First-principles data

| crystal | symmetry | functional | atomic volume [Å³ per atom] | measured |
|---|---|---|---|---|
| SrGa2 | P6/mmm | r2SCAN | 25.6 | - |
| Na2Li7As3 | I4/mmm | r2SCAN | 15.7 | - |
| beta-CdC2O4 | - | r2SCAN+D4 | 11.6 | volume 11.66 Å³/atom (293 K, diffraction) |
| Hg2 O4 W1 | P2/c | r2SCAN+rVV10 | 16.3 | - |
| Cd1 Cs1 Lu1 Te3 | Cmcm | r2SCAN+rVV10 | 36.3 | volume 36.40 Å³/atom (293 K, diffraction) |
| Be22 Hf6 Li1 | Fm-3m | r2SCAN | 11.0 | - |
| Li5 O5 Sb1 | C2/m | r2SCAN | 9.7 | volume 9.64 Å³/atom (diffraction) |
| KPt3(CN)7 | C2221 | r2SCAN | 18.8 | - |
| Ca1 Cd1 O6 Sn2 | R3 | HSE06 | 13.0 | - |
| Br1 Cl5 Cs2 | P2/m | r2SCAN+rVV10 | 31.3 | - |
| LuPt2CdSb2 | P-4m2 | r2SCAN | 22.6 | - |
| antiperovskite Sc3InC | Pm-3m | r2SCAN | 18.8 | - |